Simulation summary

compound & space group & experimental value & theory & remark & result \\
\hline
K2Au2Se3S & Amm2 & - & TASK & - & electron effective mass m* 0.80 m₀ \\
YFe$_{2}$Si$_{2}$ & No. 139 & - & LDA (VWN) & - & mean density of states in a window of roughly ±0.2 eV centred on E$_{F}$ 0.861 states/eV per atom \\
zircon-type scandium vanadate & - & highest zone-centre phonon 914.2 cm⁻¹ (powder, Raman) & r2SCAN & without LO-TO splitting & maximum zone-center phonon frequency (no LO-TO splitting) 938 cm^-1 \\
In$_{2}$Sn & No. 12 & - & r2SCAN & - & volume per atom 26.7 Å3/atom \\